DFT results

In the lab, C18H10Cl2O2S2 (P-1) at ambient pressure shows a volume of 11.20 Å³/atom (130 K, diffraction). HSE06+D3 predicts that C18H10Cl2O2S2 (space group P-1) (at 4 GPa) has an average volume per atom of 10 A^3/atom. PET-OMAD-S (machine-learned potential) gives Ge3 Si1 Ti2 (space group C2, No. 5) a formation energy of -0.5 eV atom⁻¹. r²SCAN gives Ru2 Ta1 Ti1 (space group Pmma, No. 51) (+1.5% biaxial strain in the (010) plane, other dimensions held) a mean nearest-neighbor separation of 2.590 Å, a shortest bond length from Ta to its first coordination sphere of 2.600 Å and a maximum first-shell bond length around tantalum of 3.259 Å. r²SCAN predicts that Al1 Mo4 N2 Ru1 (space group P-6m2, No. 187) has an average volume per atom of 13 A^3/atom. EAM (force field) gives Au2 Cu1 Pd5 (space group I4/mmm, No. 139) (+2.25% uniaxial strain along [100]) a strain energy E_s of 2.478 meV per atom and a σ_uniaxial (tensile > 0) of 2.219 GPa. rev-vdW-DF2 gives Al2 As1 Ga4 Sb5 (space group C2, No. 5) (+0.5% biaxial strain in the (001) plane) a theoretical minimum direct band gap of 0.234 eV. GGA-PBEsol predicts that As1 C1 Hf4 (space group I41md, No. 109) (remark: without LO-TO splitting) has a top zone-centre optical mode of 618 cm^-1. Measurements on unstrained Cu1 Ga1 O3 S1 Sr2 (P4/nmm) find a band gap of 2.43 eV (powder, diffuse reflectance). HSE predicts that Cu1 Ga1 O3 S1 Sr2 (space group P4/nmm, No. 129) (+1.8% shear strain between [001] and [110]) has a theoretical E_g of 2.0 eV.